Computed values

## Au4ClI3 in Cmm2
r²SCAN+rVV10 shifted to the HSE06 gap results
index of refraction along a at a wavelength of 589 nm: 2.77
refractive index for 589 nm light polarised parallel to the b-axis: 2.73
refractive index along the c axis at 589 nm: 2.72

## VFeB in Pmma
r²SCAN results
DOS at the Fermi level: 0.55 per eV per atom

## Co3Ir4Rh in Pmma
r²SCAN results
DOS at the Fermi level: 0.95 per eV per atom

## YRh3Ga2 in P6/mmm
r²SCAN results
unscreened Drude ħω_p: 4.98 eV
minimum unscreened ħω_p over polarizations: 2.87 eV
lowest volume plasmon energy Ep: 13.47 eV
plasmonic quality factor −ε1/ε2 at 633 nm: 0.23
solar absorptance αs (opaque): 36 %
T_lum (film thickness 10 nm): 26 %

## BaRh2P2 in C2/c
r²SCAN results
calculated E_gap: 0.00 eV
measured: BaRh2P2 (I4/mmm): band gap = 0 eV (a metal, no gap)

## Ba3GeO in Pnma
r²SCAN+rVV10 results
incompressibility: 42 GPa

## CuLuS2 in Pnma
r²SCAN shifted to the HSE06 gap results
absorption threshold for vertical transitions at α = 1 μm⁻¹: 3.05 eV
calculated absorption onset relative to the band gap: 0.34 eV
absorption threshold for vertical transitions at α = 10 μm⁻¹: 3.45 eV
α_direct at λ = 589 nm: 0.00 per μm
theoretical maximum power conversion efficiency of a 0.5 μm thick solar cell from direct absorption: 3.6 %

## GaIn2O6V in R3
r²SCAN+U results
number of electrons in occupied 4p states per Ga atom: 0.7
centroid of the occupied Ga 4p PDOS (E_VBM = 0): -5.25 eV
number of electrons in occupied 3d states per V atom: 3.1
centroid of the occupied V 3d PDOS (E_VBM = 0): -2.13 eV
number of electrons in occupied 2p states per O atom: 5.0
centroid of the occupied O 2p PDOS (E_VBM = 0): -3.88 eV

## CsRbWSe4 in P21/m
r²SCAN+rVV10 results
E_f: -1.01 eV atom⁻¹

## FrLi3Te2 in C2/m
r²SCAN + SOC results
valence-band spin splitting: 0.00 meV
valence-band spin-splitting constant: 0.00 eV Å
conduction-electron spin splitting: 0.00 meV
spin-splitting parameter α of the conduction band: 0.00 eV Å

## GaPt4Sb3Sr2 in P-4m2
r²SCAN results
number of electrons in occupied 5d states per Pt atom: 9.2
normalized first moment of the occupied Pt 5d projected density of states about EF: -3.60 eV
number of electrons in occupied 4s states per Ga atom: 1.4
normalized first moment of the occupied Ga 4s projected density of states about EF: -6.51 eV
number of electrons in occupied 4p states per Ga atom: 2.3
normalized first moment of the occupied Ga 4p projected density of states about EF: -3.23 eV

## Ba2CuIrO6 in I4/m
r²SCAN results
electron effective mass mn* (density of states): 3.7 m₀
CB effective density of states at 300 K: 1.8e+20 cm^-3
energy of the next same-spin conduction band above the lowest conduction band: 0.12 eV
mh*: 4.6 m₀
hole DOS mass mdh: 7.1 m₀
Nv at 300 K: 4.7e+20 cm^-3

## As3GeTe4Y8 in R-3m
r²SCAN+rVV10 results
calculated E_gap: 0.00 eV

## perovskite CrErO3
r²SCAN+U results
incompressibility: 214 GPa

## AgAl3Ba2 in Cm
r²SCAN results
wavelength of the reflectance dip: 440 nm
reflectivity at the dip: 45 %

## GeNb2Ni3 in P63/mmc
r²SCAN results
dNN(Ni–Ni): 2.38 Å
NN Ni–Ge separation: 2.41 Å
NN Nb–Ni separation: 2.79 Å

## BaCuSn2 in Cmmm
r²SCAN results
ε1 at 633 nm: 1.1
absorptive part ε2 of the complex permittivity for 633 nm light: 14

## CoIrS4 in P21/c
r²SCAN results
size of the spin moment per cobalt atom with spin-orbit interaction included: 1.67 Bohr magnetons
total spin magnetization with SOC: 1.91 μB per formula unit

## La5Se2Sn2 in Cmce
r²SCAN+rVV10 results
E_f: -1.41 eV atom⁻¹

## Eu3U2O10 in C2/m
r²SCAN results
volume: 13.1 Å³ per atom

## Mn2TiV6 in C2/m
r²SCAN results
volume: 12.8 Å³ per atom

## AgF6Pd2 in C2/m
r²SCAN results
mean Ag spin magnetic moment including the spin polarization it induces: 1 Bohr magnetons

## Al4PdPtY2 in Amm2
r²SCAN results
ε1 at 633 nm: -3.3
absorptive part ε2 of the complex permittivity for 633 nm light: 22

## C12H34Cl2N4O2P2Pt in P-1
HSE06 results
calculated minimum vertical gap between the valence and conduction bands: 5.51 eV
calculated energy gap including spin-orbit interaction: 5.38 eV
calculated lowest direct energy gap with spin–orbit effects: 5.41 eV